N12 predicts that LuAgSSe in R-3m, #166 has a volume of 21.9 Å³ per atom. HISS predicts that SbRh3 in Pm-3m, #221 (+2.4% isotropic strain within the (001) plane) (remark: without LO-TO splitting) has a top optical phonon of 253 cm⁻¹. r2SCAN predicts that Cr2S3Se in P3m1, #156 has a calculated smallest direct gap of 0.539 eV. rMS-RPBEl gives SbAlPAs in P-4m2, #115 a calculated band gap of 0.00 eV. PBEsol gives Sc3GaInN5 in Imm2, #44 a mean electron mass of 0.30 electron masses. HSE06 predicts that Cd2Au3Si in R-3m, #166 has a volume of 18.4 Å³ per atom. SOGGA11-X gives YO2 in Immm, #71 (in the LaO2 lattice) a calculated smallest direct gap of 6.743 eV. r2SCAN gives TaNbWRu in P4mm, #99 a resistivity from phonons at 300 K (in the basal plane) of 12.65 μΩ cm, a resistivity from phonons at 300 K (along c) of 14.58 μΩ cm, an electron-phonon coupling constant λ of 0.237 and an electrons' mean free path at 300 K of 17.01 nm. LDA predicts that AgAu4Sn in F-43m, #216 has a lowest optical phonon at the zone centre (negative if imaginary) of -60.51 cm⁻¹. WC predicts that Ru4PtAl5 in P4/mmm, #123 (in the Co4PtAl5 lattice) has a calculated band gap of 0.00 eV. PET-MAD-S 1.6 (machine-learned potential) gives AlIn3P4 in P-43m, #215 (uniaxial [111] strain of -3%) an energy relative to the unstrained cell of 7.656 meV/atom and a uniaxial stress, positive in tension of -3.357 GPa. HSE06+D3(BJ) gives Hf3Zr2S6Se4 in P3m1, #156 (at 2 gigapascals) a lowest optical phonon at the zone centre (negative if imaginary) of 20.39 cm⁻¹. PBEsol predicts that AgSnF6 in P-1 has a lowest optical phonon at the zone centre (negative if imaginary) of 67.47 cm⁻¹. PBEsol predicts that Mo2PtAu in Cmmm, #65 has a density of states within about 0.2 eV of the Fermi level of 0.878 states/eV per atom, a mean Fermi velocity of 3.817 10⁵ m/s, a shear modulus (Hill average) of 123.5 GPa, a Young's modulus (Hill average) of 321.8 GPa, a Drude plasma energy (mean over directions) of 6.108 eV and a resistivity times mean free path, ρλ (mean over directions) of 7.308 10⁻¹⁶ Ω m². r2SCAN+rVV10 predicts that HfZrTi2S8 in P3m1 has a lowest optical phonon at the zone centre (negative if imaginary) of 20.49 cm⁻¹. r2SCAN gives RbSrAs in P4/nmm, #129 a volume of 39.7 Å³ per atom. r2SCAN gives TiNiRu5 in P4/mmm, #123 a volume of 14.2 Å³ per atom. PET-OMAD-S+D3(BJ) (machine-learned potential) predicts that BaTeWO6 in P3, #143 has a lowest optical phonon at the zone centre (negative if imaginary) of 77.14 cm⁻¹. GW (G₀W₀@PBEsol) gives TiSi2C3 in P3m1 (at 5 GPa) a calculated smallest direct gap of 1.857 eV. HISS predicts that YNiHgGe2 in I-4m2, #119 (in the YNiHgSi2 lattice) has a lowest optical phonon at the zone centre (negative if imaginary) of 46.50 cm⁻¹. r2SCAN predicts that Fe2Ni3Ag in P4/mmm (remark: doubtful: it relaxed to a cell whose proportions differ from the given one's by over 8%) has a volume of 12.2 Å³ per atom. LC-ωPBE gives Zn3WN4 in I-42m a calculated smallest direct gap of 8.668 eV. PET-MAD-S 1.6+D3(BJ) (machine-learned potential) gives SiF4 in I-43m (at 6 GPa) a lowest optical phonon at the zone centre (negative if imaginary) of 206.0 cm⁻¹. r2SCAN+rVV10 predicts that CsRb2InCl4 in P2/m, #10 has an energy of formation of -1.93 eV per atom. PBEsol predicts that BiTaO4 (bismuth orthotantalate) in Cmc21, #36 has a volume of 13.8 Å³ per atom. In experiments on BiTaO4 (Pnna), the volume is 13.72 Å³/atom (diffraction). PBEsol+DMFT predicts that Pd3Au in I4/mmm, #139 (-2.25% (100) biaxial strain, out-of-plane dimension fixed) has a largest lasting moment of a d shell in the paramagnet of 0.105 μB, a largest instantaneous moment of a d shell of 0.693 μB and a mass enhancement of the quasiparticles of 1.183. evGW0@PBEsol predicts that beta-trilithium antimonide (+1% isotropic strain within the (001) plane) has a calculated smallest direct gap of 3.143 eV. When Li3Sb (Fm-3m) is measured, the smallest direct gap is 3.1 eV (film, optical). PBEsol gives SbAsN6 in R3, #146 a lowest optical phonon at the zone centre (negative if imaginary) of 121.8 cm⁻¹. PBEsol gives La2CuAuZn4Sn2 in Amm2, #38 an energy of formation of -0.48 eV per atom. MEAM (force field) predicts that CsCl-type TiCo (applied [001]–[110] shear of +2.25%) (remark: without LO-TO splitting) has a top optical phonon of 318 cm⁻¹. r2SCAN+SOC gives GeSn10C in P3m1, #156 an energy of formation of 0.33 eV per atom. MACE-MPA-0 (machine-learned potential) gives LiLa2AuO2Se2 in P-4m2, #115 a lowest optical phonon at the zone centre (negative if imaginary) of 23.84 cm⁻¹.